Calculated properties

At the HSE06@PBE level, the (100) surface of In2AlP2Sb (space group Imm2) (8.4 Å film) shows a calculated smallest direct gap of 1.701 eV. According to PBE+D3(BJ), Bi5SbSe6 (space group P3m1) has a lattice constant a of 4.189 Å and a lattice constant c of 22.60 Å. According to DFT-LDA, a sheet of TiS3 has an electron affinity of 5.22 eV. According to DFT (PBE), TiCo5 (space group R32) (remark: doubtful) has an energy of formation of -0.11 eV/atom. According to DFT-LDA, B2 FeRh (space group Pm-3m) has a density of states within about 0.2 eV of the Fermi level of 1.227 states/eV per atom, a mean Fermi velocity of 2.868 10⁵ m/s, a spin polarisation near the Fermi level of -61.17 % and a largest spin moment on one atom of 3.042 μB. In the lab, FeRh (Pm-3m) shows an ordered moment of 3 μB (CsCl structure, for Fe, neutron scattering). According to DFT-LDA, the (100) surface of TiMoN (space group I-4m2) (4.2 Å film) has a work function of 4.08 eV. According to PBE+D3(BJ), ordered Hf0.5Ti0.5AsBr (space group Pm) has a mean spacing of the layers of 6.135 Å. At the DFT (PBE) level, Mg4Zn2CdO7 (space group C2/m) shows an energy of formation of -2.00 eV/atom. At the MS2 level, the c-BN (110) surface (t_film = 7.7 Å) shows an electron affinity of 3.83 eV. In experiments on BN (cubic, F-43m), the electron affinity is -0.3 eV. At the DFT (r2SCAN) level, the (001) surface of Mg2LaNi (space group Cmcm) (8.2 Å film) shows a calculated band gap of 0.00 eV. At the MACE-MPA-0 (machine-learned potential) level, the AgZn3 (11-20) surface (space group P-6m2) (t_film = 7.2 Å) shows a surface energy of 0.75 J/m2. At the DFT (PBEsol) level, Pr2InGe2 (space group P4/mbm) shows a calculated band gap of 0.00 eV.